First-principles data

Cd2AlSbSe2 [No. 160] was studied in r2SCAN+rVV10, where its compression modulus equals 54 GPa.

CuNiF7 [Imma] was studied in r2SCAN, where its compression modulus equals 45 GPa.

Within PBEsol, Mg3Be13N11 [No. 194] is found to have a compression modulus of 200 GPa.

Measurements on GeTe (R3m) find a bulk modulus of 36.7 GPa (resonant ultrasound spectroscopy at room temperature). β-GeTe was studied in r2SCAN+rVV10, where its compression modulus equals 54 GPa.